First-principles data

compound & symmetry & case & experimental value & theory & remark & bulk modulus B_0 [GPa] \\
\hline
TaNbC & P-3m1 & - & - & DFT (r2SCAN) & - & 253 \\
B3AlP3Sb & Amm2 & - & - & PET-MAD-S 1.6 (machine-learned potential) & - & 118 \\
Pb2Si3CGe4 & R3m & - & - & PET-MAD-S 1.6 (machine-learned potential) & - & 62 \\
TaSi3C4 & P3m1 & - & - & GFN1-xTB (tight binding) & - & 179 \\
B1 hafnium mononitride & - & - & bulk modulus 260 GPa & DFT (PBEsol) & - & 294 \\
MgPt3N3F3 & Pm & - & - & PET-MAD-S 1.6 (machine-learned potential) & - & 100 \\
trigonal Se & P3221 & - & bulk modulus 9.1 GPa (hexagonal, 298 K) & r²SCAN+D4 & doubtful: it relaxed to a cell whose proportions differ from the given one's by over 8% & 18 \\
Ga2Al2NP3 & Cm & - & - & PET-MAD-S 1.6 (machine-learned potential) & - & 99 \\
scandium bismuthide & Fm-3m & at the lattice parameters of ScSb & - & DFT (PBEsol) & - & 89 \\
SiGe & Pmm2 & - & - & DFT (r2SCAN) & - & 84 \\
Cd2HgS2Se & P3m1 & - & - & PET-OMAD-S (machine-learned potential) & - & 56 \\
K4PtPd & R-3m & - & - & DFT (PBEsol) & - & 14 \\
HfNiGe & F-43m & at the lattice parameters of HfNiSn & - & DFT (PBEsol) & - & 88 \\
CoPtCu & P3m1 & - & - & MACE-MPA-0 (machine-learned potential) & not the ground state & 184 \\
InNa3S2 & Pmmm & - & - & DFT-LDA & - & 27 \\
LaZnSbO & P4/nmm & - & - & DFT (PBE) & - & 59 \\